DFT results

MnTlOF3 [P21] by PBE+U -> E_form -2.2 eV atom⁻¹
L11 CoPt [R-3m] by DFT (PBE) -> volume per atom 14 Å³/atom [observed: CoPt (P4/mmm): volume = 13.34 Å³/atom (diffraction)]
zirconium tungsten carbide ZrWC [P3m1], biaxially strained by -1.5% in the (11-20) plane by RPBE -> computed VBM–CBM gap 0.0 eV
Al3PAs2 [Imm2], at 1.5 GPa by B3LYP -> computed minimum direct energy gap 3.069 eV
lanthanum ruthenium silicide LaRu3Si2 [P6/mmm], (10-10) plane strained biaxially by +2%, remaining dimensions unchanged by DFT (PBEsol) -> mean nearest-neighbour (NN) spacing 2.581 Å, distance from lanthanum to the closest atom in its first coordination shell 3.249 Å, longest La bond length in the first coordination shell 3.645 Å
SiGe [R-3m] by DFT (PBE) -> computed VBM–CBM gap 0.4 eV [observed: Si0.5Ge0.5 (alloy, amorphous): optical gap = 1.45 eV (film, hydrogenated a-Si,Ge:H, about 50 at.% Ge, glow discharge, Tauc plot)]
Fe3Pt2Ni5 [C2/m], +3% biaxial strain in the (001) plane by PET-OMat-S (machine-learned potential) -> volume per atom 12 Å³/atom
gallium aluminum arsenide Ga3AlAs4 [P3m1], at p = 4 GPa by DFT (LDA) -> harmonic average of the effective mass of holes over crystal directions 0.166 m₀